Formula & Space group & System & Functional & Remark & Result & experiment \\
\hline
Ca$_{2}$Sn$_{4}$BiSb$_{3}$ & #6 & - & BLYP & doubtful: it includes the strain energy of another functional's geometry & enthalpy of formation -0.12 eV/atom & - \\
C$_{3}$H$_{2}$F$_{6}$O$_{4}$S$_{2}$ & #4 & at 1 GPa & rVV10 & - & mean atomic volume 11.6 Å³ per atom & C3H2F6O4S2 (P21) at ambient pressure: volume 13.13 Å³/atom (294 K, diffraction) \\